Computed values

Crystal	Symmetry	System	Method	Remark	Result	measured
orthorhombic GaLaO3	Pnma, no. 62	+1.5% (001) biaxial strain, out-of-plane dimension fixed	r²SCAN	-	elastic strain energy 6.175 meV atom⁻¹; average in-plane normal stress (+ tensile, − compressive) 5.412 GPa	-
AgYSSe	P2_1, no. 4	-	GGA-PBEsol	doubtful	mean electronic dielectric constant ε∞ 8.998; static refractive index n(0) averaged over directions 3.000	-
Ca3Al2O6	I4/mmm	at 6 GPa	G0W0+BSE	-	binding energy of the first direct exciton 0.913 eV; n(589 nm) with excitonic effects 1.830	Ca3Al2O6 (Pa-3) at ambient pressure: refractive index 1.71 (at 589 nm, 298 K)
V2TiCN2	P-3m1, no. 164	-	r²SCAN	-	ρ0λ along c 6.994 10⁻¹⁶ Ω m²	-
cubic BN	-	biaxially strained by +1.6% in the (110) plane	r²SCAN	-	ρ_calc 3.396 g/cc; average nearest-neighbor distance 1.569 Å; smallest first-neighbour distance of boron 1.569 Å; longest B–neighbour distance in the first coordination sphere 1.590 Å; out-of-plane strain ε⊥ for the (110) orientation -0.325 %	unstrained BN (cubic, zincblende, F-43m): density 3.48 g/cm³ (theoretical density)
GaCaBa	I4mm, no. 107	-	DFT-LDA	-	density of states N(E) averaged over approximately EF ± 0.2 eV 0.764 states/eV per atom; Fermi-surface average of vF 3.982 10⁵ m/s	-
PbTl2HgBr4	C2/m, no. 12	-	optB86b-vdW	-	calculated lowest direct bandgap 2.215 eV	-
rock-salt SrO	-	-	PET-OMAD-S (machine-learned potential)	-	Hill shear modulus 55.85 GPa; Young's modulus E in the Hill approximation 138.4 GPa; elastic stiffness constant C11 173.5 GPa; elastic stiffness constant C12 45.69 GPa; elastic stiffness constant C44 51.05 GPa; Poisson's ratio from the Hill-averaged bulk and shear moduli 0.239	shear modulus 58.1 GPa (298 K), Young's modulus 146.9 GPa (240 K, Hill average of single-crystal elastic constants), C11 160.1 GPa (cubic, single crystal, 300 K), C12 46 GPa (rocksalt), C44 59 GPa (rock salt, single crystal), Poisson's ratio 0.21 (cubic, polycrystal, 293 K)
anatase TiO2	I41/amd	-	r2SCAN+D3(BJ)-ATM	doubtful: the differences between the cells may be largely numerical noise or rounding	lowest optical phonon frequency at Γ (imaginary shown as negative) 142.0 cm^-1	-
SnCu4SiS6	Cm, no. 8	biaxially strained by -2.4% in the (001) plane	HSE	-	lowest optical phonon frequency at Γ (imaginary shown as negative) 63.80 cm^-1	-
NiMo2W	I4/mmm, no. 139	-	GGA-PBEsol	without LO-TO splitting	top zone-centre optical mode 233 cm^-1	-
Ti4HfS4Se6	P3m1, no. 156	-2.4% uniaxial strain parallel to [1-100]	v2-sregTM	-	calculated band gap Eg 0.00 eV	-
Sc4Se4TeS	C2/m	-	WC	-	directionally averaged hole effective mass (harmonic mean) 0.286 mₑ	-
InAgSO5	C2/c, no. 15	-	r2SCAN-L	-	V/N 13.4 Å³/atom	-
AlCd3Ca	I4mm, no. 107	P = 2 GPa	MACE-MPA-0 (machine-learned potential)	-	V/N 23.6 Å³/atom	-
BiAl2NaO6	R3, no. 146	-	TM	-	formation energy per atom -2.13 eV atom⁻¹	-
SnAl2ZnN4	I-4, no. 82	-	r²SCAN	-	unit cell dimension a 4.572 Å; c 9.040 Å; ρ_calc 5.168 g/cc; average nearest-neighbor distance 1.932 Å	-
Rb2AsI5	I4mm, no. 107	-	MGGAC	-	directionally averaged hole effective mass (harmonic mean) 1.986 mₑ	-
rock-salt GaN	-	biaxially strained by +1.5% in the (110) plane	DFT-LDA	-	V/N 9.5 Å³/atom	unstrained GaN (P63mc): volume 11.52 Å³/atom (diffraction)
YZn2	Fd-3m, no. 227	-	r²SCAN	-	density of states N(E) averaged over approximately EF ± 0.2 eV 0.578 states/eV per atom; ħω_p (directional average) 4.199 eV; ρ × λ (directional average) 14.55 10⁻¹⁶ Ω m²	-
LaTiP2	R-3m	-	PET-OMAD-S (machine-learned potential)	-	formation energy per atom -1.26 eV atom⁻¹	-
Al4Cu2AgIr	Cmm2, no. 35	-	r²SCAN	-	formation energy per atom -0.32 eV atom⁻¹	-
YIn2AlN4	I-4	-	r²SCAN	-	calculated band gap Eg 1.55 eV	-
PdSrSi3	I4mm, no. 107	-	PET-OMAD-S (machine-learned potential)	-	V/N 18.2 Å³/atom	-
Al4Co3Rh	P4/mmm, no. 123	-	SCAN	-	density of states N(E) averaged over approximately EF ± 0.2 eV 0.454 states/eV per atom	-
Al4SrBaO8	P1, no. 1	-	DD-RSH-CAM	-	calculated band gap Eg 8.21 eV	-
Ga4PSb3	R3m, no. 160	-	GGA-PBEsol	without LO-TO splitting	top zone-centre optical mode 337 cm^-1	-
BaLi2P2	I4/mmm, no. 139	-	PET-MAD-S 1.6 (machine-learned potential)	-	lowest optical phonon frequency at Γ (imaginary shown as negative) 122.9 cm^-1	-
Zn3MgO4	R3m, no. 160	-	HSE	-	calculated lowest direct bandgap 2.813 eV	Mg0.25Zn0.75O (alloy, wurtzite, P63mc): band gap 3.8 eV (film, 300 K, optical absorption)
GaBNAs	P-6m2	-	r2SCAN+rVV10	-	V/N 16.0 Å³/atom	-
GaB3N2As2	Imm2, no. 44	in the GaB3N2P2 lattice	HSE06+D3(BJ)	-	calculated lowest direct bandgap 1.773 eV	-
Ni5Hf	Cmmm, no. 65	biaxially strained by +3% in the (100) plane	HSE	without LO-TO splitting	top zone-centre optical mode 244 cm^-1	-